Computed values

Within r²SCAN, C₂Mo₃N₂Nb (#6) (ε_biax = -0.8% in the (010) plane) is found to have a lattice constant a of 4.990 Å, a lattice constant b of 2.925 Å, a lattice constant c of 5.677 Å, a density of 8.673 g/cm³, a mean distance to the nearest neighbour of 2.176 Å and a shortest distance from Nb to its first shell of neighbours of 2.195 Å.

HfO₂PbS (#123) (at p = 12 GPa) was studied in PBE, where its lattice constant a equals 4.041 Å, its lattice constant c equals 4.967 Å, its density equals 9.207 g/cm³, its mean distance to the nearest neighbour equals 2.281 Å, its shortest distance from S to its first shell of neighbours equals 2.483 Å and its longest distance from S to its first shell of neighbours equals 2.858 Å.

Within PBE+D3(BJ), GaInTe₂ (#187) (ε_biax = -0.8% in the (0001) plane) is found to have a lattice constant a of 4.149 Å, a lattice constant c of 17.19 Å, a density of 5.700 g/cm³, a mean distance to the nearest neighbour of 2.684 Å, a shortest distance from Te to its first shell of neighbours of 2.700 Å and a longest distance from Te to its first shell of neighbours of 2.818 Å.

laffittite (AgAsHgS₃) (ε_biax = +1% in the (001) plane) was studied in PBE, where its lattice constant a equals 6.852 Å, its lattice constant b equals 11.63 Å, its lattice constant c equals 7.862 Å, its density equals 5.554 g/cm³, its mean distance to the nearest neighbour equals 2.380 Å and its shortest distance from As to its first shell of neighbours equals 2.288 Å. Experiment gives AgAsHgS3 (Cc) a = 6.643, c = 7.732 Å (X-ray diffraction, on the paper's own axes). Experiment gives unstrained AgAsHgS3 (laffittite, Cc) a density of 6.11 g/cm³.

Within PBEsol, B₂C₂CoSc₃ (#44) (ε_biax = -0.5% in the (010) plane) is found to have a lattice constant a of 3.461 Å, a lattice constant b of 4.436 Å, a lattice constant c of 12.07 Å, a density of 4.291 g/cm³, a mean distance to the nearest neighbour of 1.908 Å and a shortest distance from Co to its first shell of neighbours of 2.057 Å.

CaMnO₇P₂ (#2) was studied in PBE+U, where its lattice constant a equals 6.615 Å, its lattice constant b equals 6.671 Å and its lattice constant c equals 6.828 Å. Measurements on it find a = 6.562, b = 6.604, c = 6.61 Å (X-ray diffraction, on the paper's own axes).

Within PBE, PbPdO2 (Imma) is found to have a lattice constant a of 5.523 Å, a lattice constant b of 9.593 Å, a lattice constant c of 4.776 Å, a density of 9.072 g/cm³, a mean distance to the nearest neighbour of 2.140 Å and a shortest distance from O to its first shell of neighbours of 2.061 Å. Measurements on it find a = 5.46 Å (powder XRD, on the paper's own axes).

BiSSbTe₂ (#160) was studied in PBE+D3(BJ), where its lattice constant a equals 4.194 Å, its lattice constant c equals 29.14 Å, its density equals 6.937 g/cm³ and its mean distance to the nearest neighbour equals 2.964 Å.

H₄Na₂Pt (#139) was studied in PBEsol, where its lattice constant a equals 5.189 Å, its lattice constant c equals 6.646 Å, its density equals 4.548 g/cm³, its mean distance to the nearest neighbour equals 1.887 Å, its shortest distance from Pt to its first shell of neighbours equals 1.650 Å and its longest distance from Pt to its first shell of neighbours equals 1.650 Å. Measurements on it find a = 5.27, c = 6.8 Å (diffraction).

Ge₃Se₃SnTe (#6) (ε_[010] = +0.75%, uniaxial) was studied in rev-vdW-DF2, where its lattice constant a equals 4.429 Å, its lattice constant b equals 4.071 Å, its lattice constant c equals 11.44 Å, its density equals 5.644 g/cm³, its mean distance to the nearest neighbour equals 2.638 Å and its shortest distance from Te to its first shell of neighbours equals 2.784 Å.

Within PBE, CdSe₄Zn₃ (#25) (ε_biax = +1.2% in the (100) plane) is found to have a lattice constant a of 4.087 Å, a lattice constant b of 8.386 Å, a lattice constant c of 5.931 Å, a density of 5.101 g/cm³, a mean distance to the nearest neighbour of 2.523 Å and a shortest distance from Zn to its first shell of neighbours of 2.499 Å.

Within PBE, Sc5N4P (I4/m) (+1.5% biaxial strain in the (001) plane) is found to have a lattice constant a of 7.498 Å, a lattice constant c of 4.725 Å, a density of 3.898 g/cm³, a mean distance to the nearest neighbour of 2.226 Å, a shortest distance from P to its first shell of neighbours of 2.362 Å and a longest distance from P to its first shell of neighbours of 2.547 Å.

Within PBE+D3(BJ), AsIMo (#62) is found to have a lattice constant a of 6.318 Å, a lattice constant b of 3.420 Å, a lattice constant c of 12.36 Å, a density of 7.407 g/cm³, a mean distance to the nearest neighbour of 2.623 Å and a shortest distance from Mo to its first shell of neighbours of 2.577 Å.

rhombohedral Sb (#166) (at p = 6 GPa) was studied in PBE, where its lattice constant a equals 4.262 Å, its lattice constant c equals 10.68 Å, its density equals 7.219 g/cm³, its mean distance to the nearest neighbour equals 2.918 Å, its shortest distance from Sb to its first shell of neighbours equals 2.918 Å and its longest distance from Sb to its first shell of neighbours equals 2.918 Å. Measurements on Sb (grey, R-3m) at ambient pressure find a density of 6.69 g/cm³. Measurements on Sb (rhombohedral, R-3m) at ambient pressure find a = 4.307, c = 11.273 Å (hexagonal axes).

Ba₃HfO₉Ti₂ (#35) was studied in PBEsol, where its lattice constant a equals 5.673 Å, its lattice constant b equals 17.02 Å, its lattice constant c equals 4.113 Å, its density equals 6.941 g/cm³ and its mean distance to the nearest neighbour equals 2.107 Å.

Within PBE, cubic NSc is found to have a lattice constant a of 4.506 Å, a density of 4.281 g/cm³, a mean distance to the nearest neighbour of 2.253 Å, a shortest distance from Sc to its first shell of neighbours of 2.253 Å and a longest distance from Sc to its first shell of neighbours of 2.253 Å. When it is measured, a = 4.505 Å (NaCl type) and the density is 4.21 g/cm³ (B1).